DFT results

HISS gives the (010) surface of ordered In0.5Al0.5S [Ima2] (film thickness 18.0 Å) (remark: doubtful: it includes the strain energy of another functional's geometry) a surface energy σ of 0.38 J/m².

PBEsol gives the (001) surface of Zr4N5 [C2/m] (13.6 Å film) a density of states within about 0.2 eV of the Fermi energy of 0.212 states/eV per atom.

PBEsol predicts that the (100) surface of GaSb [I-4m2] (13.6 Å film) has a density of states within about 0.2 eV of the Fermi energy of 0.455 states/eV per atom.

BLYP predicts that the (010) surface of NbCuSn [Pnma] (film thickness 7.8 Å) has an E_vac − E_F of 3.58 eV.

r2SCAN predicts that Zn7S6Te [R3m] has a length of lattice vector a of 3.886 Å and a c of 66.65 Å.

r2SCAN gives the (001) surface of Ag2ZnF5 [Cmcm] (film thickness 10.6 Å) a computed E_gap of 0.00 eV.

r2SCAN+SOC predicts that the (110) surface of MgNb2Ir3 [P4/mmm] (film thickness 6.2 Å) has an E_vac − E_F of 4.41 eV.

HSE06 gives the (110) surface of CsCl-type LuCd (film thickness 12.8 Å) a computed E_gap of 0.00 eV.

PBEsol predicts that TaAsO5 [P4/n] has a C33 of 187.3 GPa, a C44 of 52.84 GPa, a ν (Hill average) of 0.154, a longitudinal sound velocity v_l (polycrystalline) of 4.904 km/s, a shear sound speed (polycrystalline) of 3.136 km/s and an elastic Debye temperature θ_D of 442.7 K.

HSE06 predicts that a Ge_Ga center (site 1 of 3) in Ga3AlP2Sb2 [R3m] (1 of 12 replaced) has an energy of substitution of 1.46 eV.

PBEsol predicts that MnFe4Co2 [Fmm2] has a density of states within about 0.4 eV of the Fermi energy of 1.114 states/eV per atom, a spin polarization near the Fermi level of -8.44 % and a maximum spin magnetic moment on a single atom of 2.580 μ_B.

HISS predicts that the (100) surface of InGa4P2As3 [I-4m2] (film thickness 6.0 Å) has a computed direct band gap of 1.576 eV.

PBEsol gives the (100) surface of PtTe5 [Cmmm] (6.2 Å film) a surface energy σ of 0.55 J/m².

LDA gives the (10-10) surface of FeCo5 [P-62m] (7.4 Å film) (remark: doubtful: it includes the strain energy of another functional's geometry) a surface energy σ of 3.51 J/m².

v2-sregTM gives a thin (100)-oriented layer of Y8Ti (thickness ≈ 10 Å, indexed as {110} in the underlying cubic cell) an E_vac − E_F of 3.11 eV.

PBEsol predicts that a (0001) film of Ir4Co (about 11 Å thick ({111} on the underlying cubic axes), with Rh for the outermost Ir) has an E_vac − E_F of 5.24 eV.

r2SCAN gives an Al_B center in Ca3Pd9B2Ge [P-3m1] (1 of 4 replaced) a length of lattice vector a of 5.770 Å, a c of 9.272 Å, a mean dopant–neighbour distance over the 6 closest atoms of 2.494 Å and a change in average atomic volume of 4.805 %.

r2SCAN predicts that Ga substituting for Zn (12-fold site) in Mg7YZn5 [C2] (1 in 10) (remark: doubtful) has an energy of substitution of -0.14 eV.

r2SCAN+D3(BJ) gives In substituting for Fe (10-fold site) in Fe2Te [P-3m1] (1 in 16) a density of states within about 0.4 eV of the Fermi energy of 0.534 states/eV per atom, a spin polarization near the Fermi level of -32.12 %, a net spin magnetization integrated over the cell of 43.62 μ_B and a maximum spin magnetic moment on a single atom of 3.023 μ_B.

r2SCAN gives Hf substituting for Ca in CaMg3 [P63/mmc] (1 in 12) a density of states within about 0.4 eV of the Fermi energy of 0.571 states/eV per atom.

HSE06 gives a freestanding sheet of ordered GeSe0.5Te0.5 [Pmc2_1] (2-layer) (remark: doubtful) an ionization potential (IP) of 4.35 eV.

r2SCAN predicts that Ba2SrNb2O8 [R-3m] has a ρ_calc of 5.083 g/cm³, an avg. NN distance r_NN of 2.008 Å, a length of lattice vector a of 6.030 Å, a c of 21.04 Å, an average distance between Ba and its 4 nearest neighbours of 2.658 Å and an average distance between Sr and its 4 nearest neighbours of 2.679 Å.

Experiment gives TaPt2 (Cmcm) a volume of 15.90 Å³/atom (diffraction). EAM (force field) predicts that TaPt2 [Pnma] (remark: doubtful: it relaxed to a cell whose proportions differ from the given one's by over 8%) has a V/N of 16.5 Å³ per atom.

r2SCAN+D3(BJ) gives a sheet of VPt3S3Se5 [Cm] (2 layers) (remark: doubtful) an ionization potential (IP) of 5.51 eV.